Formula	Space group	System	Functional	Average volume per atom [Å3/atom]	expt.
Mg2Al2S3Te2	P-3m1	-0.8% biaxial strain in the (0001) plane	r²SCAN+D3(BJ)	23.6	-
rhombohedral BN	-	at 4 gigapascals	r²SCAN+rVV10	8.1	BN (F-43m) at ambient pressure: volume 5.91 Å³/atom (diffraction)
ordered PbSe0.5Te0.5	R-3m	-	DFT (r2SCAN)	32.1	-
Ti-Ta-Au compound Ti5TaAu2	P-4m2	-	DFT (r2SCAN)	16.6	-
ordered In0.5Ga0.5Se0.5Te0.5	P3m1	-	vdW-DF3-opt1	29.7	-
SrGe2Se3	P-3m1	-	MS-B86bl	25.5	-
RuIn3	P42/mnm	+2.4% uniaxial strain along [110]	DFT (PBEsol)	22.2	-
lanthanum sodium oxide LaNaO2	R-3m	-	OFR2	19.7	-
Ir3Au	R-3m	-	DFT (r2SCAN)	15.0	-
Lu-Nb-Al compound LuNbAl4	F-43m	-	optB88-vdW	17.4	-
indium bismuth sulfide InBiS3	Pnma	-	r²SCAN+D3(BJ)-ATM	24.0	-
Al5N2P3	R3m	-	BEEF-vdW	16.4	-
Ca2AgSi	Fm-3m	-	WC	23.1	-
Ti-Mo-Ir compound Ti3MoIr2	Cmmm	-	PET-OMAD-S (machine-learned potential)	14.7	-
NbWS2Te2	P3m1	-	BEEF-vdW	23.9	-
scandium indium nitride Sc2InN3	P-3m1	at 2 gigapascals	r²SCAN0	11.6	-